Na3SbS3 [R3c, no. 161], under 6 GPa pressure by PBEsol → cell parameter a 11.22 Å, c 7.360 Å, mass per unit volume 3.565 g/cm^3, ⟨d_NN⟩ 2.580 Å, smallest first-neighbour distance of antimony 2.467 Å, longest Sb–X distance (X = first-shell neighbor) 2.467 Å
rhombohedral Sb [R-3m, no. 166] by PBE → cell parameter a 4.379 Å, c 11.48 Å, mass per unit volume 6.365 g/cm^3, ⟨d_NN⟩ 2.954 Å, smallest first-neighbour distance of antimony 2.954 Å, longest Sb–X distance (X = first-shell neighbor) 2.954 Å; vs measured: a = 4.307, c = 11.273 Å (rhombohedral, hexagonal axes), density = 6.62 g/cm³ (A7)
Co2C [Pnnm, no. 58], (001) biaxial strain, ε = +2.4% by PBE → cell parameter a 4.464 Å, lattice parameter b 4.467 Å, c 2.815 Å, mass per unit volume 7.684 g/cm^3, ⟨d_NN⟩ 1.894 Å, smallest first-neighbour distance of carbon 1.894 Å; vs measured: Co2C (Pnnm): a = 4.371, b = 4.447, c = 2.897 Å (diffraction, on the paper's own axes); unstrained Co2C (Pnnm): density = 7.67 g/cm³ (X-ray density)
HfTi3Si8 [C222, no. 21] by LDA → cell parameter a 8.235 Å, lattice parameter b 8.543 Å, c 4.798 Å, mass per unit volume 5.379 g/cm^3, ⟨d_NN⟩ 2.521 Å, smallest first-neighbour distance of silicon 2.495 Å
TaVSe5 [Pm], +2% biaxial strain in the (001) plane by PBE+D3(BJ) → cell parameter a 6.522 Å, lattice parameter b 3.840 Å, c 8.521 Å, mass per unit volume 5.224 g/cm^3, ⟨d_NN⟩ 2.315 Å, smallest first-neighbour distance of vanadium 2.203 Å
TiO2 [P3221], -0.75% biaxial strain in the (0001) plane by PBEsol → cell parameter a 5.670 Å, c 6.336 Å, mass per unit volume 2.256 g/cm^3, ⟨d_NN⟩ 1.807 Å, smallest first-neighbour distance of titanium 1.807 Å, longest Ti–X distance (X = first-shell neighbor) 1.807 Å; vs measured: unstrained TiO2 (rutile, P42/mnm): density = 4.25 g/cm³
B2 NiAl [Pm-3m, no. 221] by PBE → cell parameter a 2.893 Å, mass per unit volume 5.877 g/cm^3, ⟨d_NN⟩ 2.505 Å, smallest first-neighbour distance of nickel 2.505 Å, longest Ni–X distance (X = first-shell neighbor) 2.505 Å; vs measured: a = 2.887 Å (298 K), density = 5.9 g/cm³ (B2, approximate)
HfSSe [P3m1, no. 156], ε_[1-100] = +0.75%, uniaxial by PBE+D3(BJ) → cell parameter a 3.675 Å, c 5.918 Å, mass per unit volume 6.976 g/cm^3, ⟨d_NN⟩ 2.579 Å, smallest first-neighbour distance of sulfur 2.535 Å, longest S–X distance (X = first-shell neighbor) 2.540 Å
ScCdInO4 [R3m, no. 160] by PBE → cell parameter a 3.495 Å, c 28.26 Å, mass per unit volume 5.600 g/cm^3, ⟨d_NN⟩ 2.137 Å, smallest first-neighbour distance of scandium 2.019 Å, longest Sc–X distance (X = first-shell neighbor) 2.152 Å
WRe3O12 [Pmm2] by rVV10 → cell parameter a 3.793 Å, lattice parameter b 3.815 Å, c 13.98 Å, mass per unit volume 7.669 g/cm^3, ⟨d_NN⟩ 1.833 Å
Hf5MoC4 [P-3m1, no. 164], under 6 GPa pressure by PBEsol → cell parameter a 3.190 Å, c 15.75 Å, mass per unit volume 12.40 g/cm^3, ⟨d_NN⟩ 2.186 Å, smallest first-neighbour distance of carbon 2.162 Å, longest C–X distance (X = first-shell neighbor) 2.295 Å
Th2Cu [I4/mcm, no. 140] by r²SCAN → cell parameter a 7.316 Å, c 5.710 Å, mass per unit volume 11.47 g/cm^3, ⟨d_NN⟩ 3.015 Å; vs measured: a = 7.28 Å (CuAl2 type (C16), X-ray powder diffraction)
Ta2O5 [Pmmn, no. 59], ε_[010] = -1.5%, uniaxial by PBE → cell parameter a 3.892 Å, lattice parameter b 12.91 Å, c 3.922 Å, mass per unit volume 7.449 g/cm^3, ⟨d_NN⟩ 1.903 Å, smallest first-neighbour distance of oxygen 1.851 Å; vs measured: unstrained Ta2O5 (phase not stated): density = 8.2 g/cm³ (printed as specific gravity)
LaYSc2O6 [P-3m1] by PBEsol → cell parameter a 3.644 Å, c 12.21 Å, mass per unit volume 4.892 g/cm^3, ⟨d_NN⟩ 2.105 Å
D022 VPd3, (001) biaxial strain, ε = +1.2% by PBEsol → cell parameter a 3.860 Å, c 7.599 Å, mass per unit volume 10.86 g/cm^3, ⟨d_NN⟩ 2.708 Å, smallest first-neighbour distance of vanadium 2.708 Å, longest V–X distance (X = first-shell neighbor) 2.729 Å; vs measured: unstrained VPd3 (I4/mmm): a = 3.847, c = 7.753 Å (diffraction)
RbNa2Ni3F9 [P63/mmc] by PBE+U → cell parameter a 5.748 Å, c 14.23 Å
LaAgOS [P4/nmm, no. 129] by PBEsol → cell parameter a 4.033 Å, c 8.848 Å, mass per unit volume 6.804 g/cm^3, ⟨d_NN⟩ 2.499 Å; vs measured: a = 4.067, c = 9.063 Å (diffraction), density = 6.3 g/cm³ (directly measured, not from X-ray cell, measured density)
HfZrN2O [Cm, no. 8], (010) biaxial strain, ε = +3% by r²SCAN → cell parameter a 14.10 Å, lattice parameter b 3.207 Å, c 8.426 Å, mass per unit volume 8.348 g/cm^3, ⟨d_NN⟩ 2.149 Å, smallest first-neighbour distance of hafnium 2.063 Å
Ti2CdPb [Pmmm, no. 47], (001) biaxial strain, ε = -1.5% by PBE → cell parameter a 3.038 Å, lattice parameter b 4.173 Å, c 6.159 Å, mass per unit volume 8.834 g/cm^3, ⟨d_NN⟩ 2.985 Å, smallest first-neighbour distance of lead 3.035 Å
MnCoSb2As2 [Pm] by PBE → cell parameter a 5.485 Å, lattice parameter b 3.270 Å, c 6.284 Å, mass per unit volume 7.475 g/cm^3, ⟨d_NN⟩ 2.443 Å, β (conventional cell) 90.14 degrees
MnTe [I-4m2, no. 119] by PBEsol → cell parameter a 4.402 Å, c 6.044 Å, mass per unit volume 5.176 g/cm^3, ⟨d_NN⟩ 2.670 Å, smallest first-neighbour distance of tellurium 2.670 Å, longest Te–X distance (X = first-shell neighbor) 2.670 Å; vs measured: MnTe (hexagonal, P63/mmc): density = 6 g/cm³ (298 K)
CaAgGe [P-62m, no. 189], (0001) biaxial strain, ε = +0.5% by r²SCAN → cell parameter a 7.114 Å, c 4.428 Å, mass per unit volume 5.661 g/cm^3, ⟨d_NN⟩ 2.861 Å, smallest first-neighbour distance of silver 2.763 Å, longest Ag–X distance (X = first-shell neighbor) 3.449 Å
InAlN2 [P3m1, no. 156], (0001) biaxial strain, ε = -0.5% by PBEsol → cell parameter a 3.291 Å, c 5.465 Å, mass per unit volume 5.503 g/cm^3, ⟨d_NN⟩ 1.950 Å, smallest first-neighbour distance of nitrogen 1.865 Å, longest N–X distance (X = first-shell neighbor) 2.174 Å
KLaTi2O6 [Amm2, no. 38] by PBE → cell parameter a 7.861 Å, lattice parameter b 5.586 Å, c 5.605 Å, mass per unit volume 4.989 g/cm^3, ⟨d_NN⟩ 2.067 Å, smallest first-neighbour distance of titanium 1.895 Å